Computed values

| Compound | Space group | System | Functional | Remark | Volume per atom [Å3/atom] | observed |
|---|---|---|---|---|---|---|
| Sn3S2Te4 | P3m1 | +3% uniaxial strain along [11-20] | rev-vdW-DF2 | - | 28 | - |
| tetragonal Pb₂SeS | P4/mmm, tetragonal | - | DFT-LDA | - | 26 | - |
| rhombohedral TaS₂ (tantalum disulfide) | R3m, rhombohedral | at 6 GPa | HSE06+D3(BJ) | - | 17 | TaS2 (Fmm2) at ambient pressure: volume = 35.06 Å³/atom (diffraction) |
| B2 TiRu | - | +1.5% uniaxial strain along [111] | MACE-MPA-0 (machine-learned potential) | - | 15 | unstrained TiRu (Pm-3m): volume = 14.42 Å³/atom (diffraction) |
| monoclinic Sr₂AlNbO₆ (strontium aluminum niobate) | C2/m, monoclinic | - | SOGGA | - | 12 | - |
| tetragonal Fe₄CoSb₄ | I4/m, tetragonal | - | MACE-MPA-0 (machine-learned potential) | - | 18 | - |
| Sn3Sb2Se6 | P-31m | - | GGA-PBEsol | - | 28 | - |
| LiNbO3-type magnesium titanate | - | +0.75% uniaxial strain along [1-100] | r²SCAN | - | 10 | unstrained MgTiO3 (R-3): volume = 10.26 Å³/atom (diffraction) |
| orthorhombic EuRuC₂ | Cmcm, orthorhombic | - | PBE+U | - | 15 | - |
| tetragonal CeCoGeH | P4/nmm, tetragonal | -0.8% biaxial strain in the (110) plane | CHGNet 0.3.0 (machine-learned potential) | doubtful: it relaxed to a cell whose proportions differ from the given one's by over 8% | 14 | unstrained CeCoGeH (P4/nmm): volume = 15.78 Å³/atom (diffraction) |
| FeAsP | P2/m | - | r²SCAN | - | 14 | - |
| tetragonal La₂P | I4/mmm, tetragonal | - | r²SCAN | - | 27 | - |
| In2Ga2BAs5 | Imm2 | Imm2 order with 20% unlike pairs | GGA-PBEsol | doubtful: it relaxed to a cell whose proportions differ from the given one's by over 8% | 23 | - |
| monoclinic La₄InSbSe₂ | P2/m, monoclinic | - | r²SCAN | - | 32 | - |
| orthorhombic Ca₄N₂Se | Cmcm, orthorhombic | - | PET-OMat-S (machine-learned potential) | - | 20 | - |
| tetragonal CdCoSe₂ | P4̄m2, tetragonal | - | r²SCAN+rVV10 | not the ground state | 23 | - |